Simulation summary

crystal & space group & case & functional & result & expt. \\
\hline
orthorhombic SrMo$_{2}$O$_{4}$ & Pmmn, no. 59 & - & DFT-r2SCAN & V/N 12.5 A^3/atom & - \\
monoclinic Li$_{6}$Ir$_{2}$O$_{7}$ & C2/m, no. 12 & - & DFT-r2SCAN & bulk modulus K 64 GPa & - \\
tetragonal CuMn$_{2}$Te$_{2}$ & P4mm, no. 99 & - & DFT-r2SCAN & modulus of rigidity 21 GPa; Young's modulus of elasticity 55 GPa & - \\
monoclinic BiSc$_{2}$O$_{5}$ & Cc, no. 9 & - & r²SCAN+rVV10 & formation energy from the elements -2.83 eV atom⁻¹ & - \\
orthorhombic Ag$_{2}$HfSiO$_{5}$ & P2$_{1}$2$_{1}$2$_{1}$, no. 19 & - & DFT-r2SCAN & V/N 13.2 A^3/atom & - \\
monoclinic MgB$_{4}$O$_{7}$ (magnesium tetraborate) & Cc, no. 9 & - & r²SCAN+rVV10 & V/N 9.3 A^3/atom & - \\
orthorhombic Cr$_{4}$Si$_{3}$ & I222, no. 23 & - & DFT-r2SCAN & formation energy from the elements -0.12 eV atom⁻¹ & - \\
monoclinic Li$_{4}$Pb$_{3}$Ni$_{3}$Nb$_{2}$O$_{16}$ & C2/m, no. 12 & - & r²SCAN+U & D$_{calc}$ 6.48 g/cm3; E$_{compound}$ − E$_{competing}$ phases 57 meV atom⁻¹ & - \\
RuSbTe4 & P21/c & - & r²SCAN+rVV10 & V/N 27.4 A^3/atom & - \\
Bi2CoTe5 & C2 & no spin & r²SCAN+rVV10 & V/N 30.8 A^3/atom & - \\
rhombohedral MgWN$_{2}$ & R3m, no. 160 & - & DFT-r2SCAN & V/N 9.8 A^3/atom & - \\
GaO & Pbca & - & DFT-HSE06 & calculated smallest valence-to-conduction band separation at the same k-point 3.23 eV & - \\
FeRh11Bi36 & P-3 & - & r²SCAN+rVV10 & D$_{calc}$ 10.74 g/cm3; E$_{compound}$ − E$_{competing}$ phases 25 meV atom⁻¹; cohesive energy (E$_{coh}$) 3.48 eV atom⁻¹; electronic density of states at the Fermi level N(E$_{F}$) 0.06 per eV per atom & - \\
orthorhombic Ca$_{3}$Sb & Cmcm, no. 63 & - & DFT-r2SCAN & formation energy from the elements -0.75 eV atom⁻¹ & - \\
rhombohedral Zn$_{2}$GaMoO$_{5}$ & R3m, no. 160 & - & r²SCAN+U & maximum on-site magnetic moment 1.80 Bohr magnetons; J$_{s}$ 0.00 T; E(lowest non-FM order) − E(FM) -31 meV per magnetic atom & - \\
monoclinic Ba$_{2}$ZnPdO$_{4}$ & C2/c, no. 15 & - & DFT-r2SCAN & V/N 16.4 A^3/atom & - \\
hexagonal Li$_{25}$CaBi$_{9}$ & P6$_{3}$/mcm, no. 193 & - & r²SCAN+rVV10 & modulus of rigidity 21.2 GPa; Young's modulus of elasticity 50 GPa & - \\
monoclinic BaSc$_{2}$O$_{4}$ & C2/c, no. 15 & - & DFT-r2SCAN & V/N 14.0 A^3/atom & volume = 14.05 Å³/atom (diffraction) \\
(010) orthorhombic MnPd$_{4}$B surface & Cmmm, no. 65 & - & DFT-r2SCAN & vacuum work function 5.21 eV & - \\
hexagonal WRe$_{2}$Os$_{2}$C$_{2}$ & P6$_{3}$/mmc, no. 194 & - & DFT-r2SCAN & magnetic moment per atom 0.00 Bohr magnetons per atom & - \\
(010) monoclinic MnAl$_{2}$ surface & C2/c, no. 15 & - & DFT-r2SCAN & vacuum work function 3.89 eV & - \\
(101) orthorhombic YOsAl surface & Imma, no. 74 & - & DFT-r2SCAN & vacuum work function 2.94 eV & - \\
trigonal Mn$_{2}$FeNi$_{9}$ & P$\bar{3}$m1, no. 164 & transition: Curie & r²SCAN linear response, Monte Carlo & T$_{C}$ (linear response) 1703 K & - \\
triclinic Cs$_{10}$Rb$_{2}$TiPb$_{5}$Sn$_{3}$S$_{4}$ & P$\bar{1}$, no. 2 & - & r²SCAN+rVV10 & magnetic moment per atom 0.00 Bohr magnetons per atom & - \\
orthorhombic Cs$_{2}$KLi$_{2}$I$_{5}$ & Pnma, no. 62 & - & DFT-r2SCAN & V/N 42.7 A^3/atom & - \\
Hf2V3Ga & P63/mmc & - & DFT-r2SCAN & formation energy from the elements -0.22 eV atom⁻¹ & - \\
orthorhombic PtSnSe$_{3}$ & Pnma, no. 62 & - & rev-vdW-DF2 & V/N 23.3 A^3/atom & - \\
orthorhombic MnMo$_{2}$O$_{4}$ & Ima2, no. 46 & - & DFT-HSE06 & calculated smallest valence-to-conduction band separation at the same k-point 2.79 eV; D$_{calc}$ 6.56 g/cm3; E$_{compound}$ − E$_{competing}$ phases 67 meV atom⁻¹ & - \\
monoclinic GeWTe$_{3}$ & C2/m, no. 12 & - & r²SCAN+rVV10 & D$_{calc}$ 7.48 g/cm3; E$_{compound}$ − E$_{competing}$ phases 166 meV atom⁻¹; cohesive energy (E$_{coh}$) 3.92 eV atom⁻¹ & - \\
monoclinic Li$_{22}$Cu$_{4}$O$_{13}$ & C2/m, no. 12 & - & DFT-HSE06 & calculated band gap 3.30 eV & - \\
monoclinic CaCu & P2$_{1}$/m, no. 11 & NSP calculation & DFT-r2SCAN & D$_{calc}$ 3.50 g/cm3; cohesive energy (E$_{coh}$) 3.08 eV atom⁻¹; electronic density of states at the Fermi level N(E$_{F}$) 0.517 per eV per atom & CaCu (α, Pnma): density = 3.52 g/cm³ (X-ray diffraction) \\
monoclinic BaFeInO$_{4}$ & P2$_{1}$, no. 4 & - & r²SCAN+U & D$_{calc}$ 6.59 g/cm3 & - \\